Calculated properties

## cubic Pd$_{3}$Mg$_{7}$ in Im$\bar{3}$m
DFT (PBEsol) results
V/N: 19.7 Å3/atom

## tetragonal AgAl$_{2}$S$_{4}$ in P$\bar{4}$2m, under biaxial strain of +0.5% in the (001) plane
HISS results
V/N: 22.1 Å3/atom

## tetragonal MgMnSi in P4/nmm, under uniaxial strain of -1.2% in the [001] direction
DFT (r2SCAN) results
remark: doubtful
V/N: 15.7 Å3/atom

## monoclinic BaTeP$_{2}$O$_{8}$ in C2/m
MACE-MPA-0 (machine-learned potential) results
V/N: 15.7 Å3/atom

## BaYAgSe3 in Cmcm, -2% biaxial strain in the (001) plane
MACE-MPA-0 (machine-learned potential) results
V/N: 26.8 Å3/atom
measured: unstrained BaYAgSe3 (Cmcm): volume 26.36 Å³/atom (diffraction)

## Ta7Cu6 in R-3m
DFT (r2SCAN) results
V/N: 14.9 Å3/atom

## rhombohedral NiB$_{4}$ in R$\bar{3}$m, under biaxial strain of +1.6% in the (0001) plane
OFR2 results
V/N: 7.5 Å3/atom

## trigonal Fr$_{4}$K$_{2}$ICl$_{5}$ in P$\bar{3}$m1, P = 2 GPa
hybrid DFT (HSE06) results
V/N: 38.7 Å3/atom

## A15 V$_{3}$Au in Pm$\bar{3}$n, under uniaxial strain of -2% in the [110] direction
DFT (r2SCAN) results
V/N: 14.1 Å3/atom
measured: unstrained V3Au (Pm-3m): volume 15.57 Å³/atom (diffraction)

## rhombohedral ScIn$_{3}$S$_{6}$ in R$\bar{3}$
PET-MAD-S 1.6 (machine-learned potential) results
V/N: 22.0 Å3/atom

## CTe2 in P42/mnm, at 3 GPa
DFT-LDA results
remark: doubtful: it relaxed to a cell whose proportions differ from the given one's by over 8%
V/N: 25.5 Å3/atom

## tetragonal Co$_{2}$NiGa$_{3}$ in P4/mmm, under biaxial strain of -0.5% in the (001) plane
MACE-MPA-0 (machine-learned potential) results
remark: doubtful: it relaxed to a cell whose proportions differ from the given one's by over 8%
V/N: 12.1 Å3/atom